Calculated properties

formula, symmetry, case, functional, remark, result, experimental value
CuAl2-type Ta2Ni, No. 140, (001) plane strained biaxially by +1.5%, EAM (force field), without LO-TO splitting, highest zone-center phonon frequency 313 cm⁻¹, -
ZrSb2O6F2, No. 164, -, vdW-DF-cx, -, volume 15.0 Å³ per atom, -
W2CuAl, Pmmm, -, hybrid DFT (HSE06), doubtful: it includes the strain energy of another functional's geometry, formation energy 0.23 eV per atom, -
ScCu4Ga, F-43m, -, DFT (PBEsol), -, formation energy -0.29 eV per atom, -
GaTaO4, No. 65, -, DFT (LDA), -, volume 10.6 Å³ per atom, -
TaW2Nb, C2/m, on the lattice of TaW2Mo, WC, -, density of states within about 0.2 eV of the Fermi level 0.696 states/eV per atom; mean Fermi velocity 6.604 10⁵ m/s, -
anti-La2O3-type Mg3N2, -, -, DFT (PBEsol), -, volume 11.5 Å³ per atom, -
MnF3, Pm-3m, -, hybrid DFT (HSE06), -, largest spin moment on one atom 3.907 μB, "MnF3 (monoclinic, C2/c): ordered moment = 4 μB (for Mn, 4.2 K)"
KNaSnF6, No. 149, -, hybrid DFT (HSE06), -, calculated band gap 7.94 eV, -
SnGe3Si6, Imm2, -, DFT (PBEsol), -, volume 22.0 Å³ per atom, -
AgAl, Cmme, -, rVV10, -, volume 17.2 Å³ per atom, AgAl (R-3m): volume = 17.18 Å³/atom (diffraction)
chalcopyrite ZnSiP2, I-42d, -, PET-MAD-S 1.6 (machine-learned potential), -, volume 18.9 Å³ per atom, -
CaAlSi, No. 74, -, DFT (PBEsol), -, formation energy -0.39 eV per atom, -
MgCdZnO3, P21/m, -, HSEsol, -, calculated smallest direct gap 2.700 eV, -
InAl3N3P, Amm2, -, hybrid DFT (HSE06), -, density of states within about 0.2 eV of the Fermi level 0.044 states/eV per atom, -
ordered ZnS0.2Se0.6Te0.2, No. 44, -, DFT (PBEsol), -, formation energy -0.62 eV per atom, -
Ti2In2N, R-3m, -, PBEsol+DMFT, -, largest lasting moment of a d shell in the paramagnet 0.120 μB; largest instantaneous moment of a d shell 1.570 μB; mass enhancement of the quasiparticles 1.173, -
LaInO3, No. 194, uniaxially strained by -1% along [11-20], DFT (PBEsol), -, lowest optical phonon at the zone centre (negative if imaginary) 67.87 cm⁻¹; mean electronic relative permittivity 4.607; long-wavelength refractive index (mean over directions) 2.146, -
ordered BiSbSTe1.5Se0.5, No. 8, -, HSE06+D3(BJ), -, mean electron effective mass 0.18 electron masses, -
Hf8CN, No. 225, -, DFT (r2SCAN), without LO-TO splitting, highest zone-center phonon frequency 543 cm⁻¹, -
LiLa2TaS4O2, No. 1, -, hybrid DFT (HSE06), doubtful: it includes the strain energy of another functional's geometry, formation energy -2.31 eV per atom, -
ordered CdS0.4Te0.6, No. 44, -, PBEsol+D3(BJ), doubtful: it includes the strain energy of another functional's geometry, formation energy -0.39 eV per atom, -
AcAg2BS4, No. 23, uniaxially strained by -3.6% along [100], PET-OMat-S (machine-learned potential), without LO-TO splitting, highest zone-center phonon frequency 624 cm⁻¹, -
Ti2Pt2InBi, No. 122, -, DFT (r2SCAN), -, hole mass (harmonic mean over directions) 0.707 m_e; highest zone-centre vibration of the computed cell 250.4 cm⁻¹, -
MgSiO3, No. 11, -, r²SCAN+D3(BJ), -, volume 11.0 Å³ per atom, MgSiO3 (Pbca): volume = 10.41 Å³/atom (diffraction)
Al5N2P3, No. 44, with the lattice vectors of Al5N2As3, DFT (PBEsol), without LO-TO splitting, highest zone-center phonon frequency 638 cm⁻¹, -
Sc6SiGe2Se3, C2/m, -, SG4, -, density of states within about 0.4 eV of the Fermi level 0.302 states/eV per atom; energy of mixing from Sc2GeSe and Sc2SiSe in the R-3m structure -0.036 meV/atom, -
BaAgP, No. 194, -, DFT (r2SCAN), -, calculated band gap 0.39 eV, -
CsRbNa2Ti2O6, Amm2, +2.4% uniaxial strain along [100], DFT (PBEsol), -, static dielectric constant 12.1, -
TiCrSi4C6, No. 25, -, MACE-MPA-0 (machine-learned potential), -, shear modulus (Hill average) 105.3 GPa; Young's modulus (Hill average) 266.0 GPa; Poisson's ratio (Hill average) 0.263; longitudinal speed of sound in a polycrystal 9.549 km/s; transverse speed of sound in a polycrystal 5.414 km/s; elastic Debye temperature 807.0 K, -
MgHfIrIn, No. 216, -, DFT (LDA), -, Poisson's ratio (Hill average) 0.348, -
MgPdCuGa, No. 216, -, SG4, -, density of states within about 0.2 eV of the Fermi level 0.299 states/eV per atom; mean Fermi velocity 10.89 10⁵ m/s; shear modulus (Hill average) 36.17 GPa; Young's modulus (Hill average) 98.64 GPa; elastic constant C11 137.3 GPa; elastic constant C12 112.2 GPa, -